Computed values

Calculations on half-Heusler FeVSb ([001] axis strained uniaxially by +1%) with GGA-PBEsol yield a lowest Γ-point phonon frequency excluding acoustic modes (imaginary reported as negative) of 211.3 cm⁻¹, an isotropic average of the lattice thermal conductivity tensor at 300 K of 22.63 W m-1 K-1, a phonon thermal conductivity perpendicular to the c-axis at 300 K of 22.79 W m-1 K-1, a c-axis component of the lattice thermal conductivity tensor at 300 K of 22.31 W m-1 K-1 and a directionally averaged lattice thermal conductivity at 300 K without isotope scattering of 22.83 W m-1 K-1. Experimentally, unstrained FeVSb (F-43m) has a thermal conductivity of 13 W/(m K) (300 K). Experimentally, unstrained FeVSb (half-Heusler, F-43m) has a thermal conductivity of 13 W/(m K) (298 K).
With GGA-PBEsol, we obtain for HgP2 [Pna21] ([001] axis strained uniaxially by -1.5%) a lowest Γ-point phonon frequency excluding acoustic modes (imaginary reported as negative) of 41.62 cm⁻¹, an ε∞ (isotropic average) of 13.30 and a directionally averaged long-wavelength refractive index of 3.647.
Calculations on ordered In0.5Al0.5Au [P4/mmm] with HSE yield a lowest Γ-point phonon frequency excluding acoustic modes (imaginary reported as negative) of 28.65 cm⁻¹.
Calculations on Sn3S5Se [P31m] ((0001) plane strained biaxially by -0.75%) with r2SCAN+D3(BJ) yield a lowest Γ-point phonon frequency excluding acoustic modes (imaginary reported as negative) of 70.44 cm⁻¹.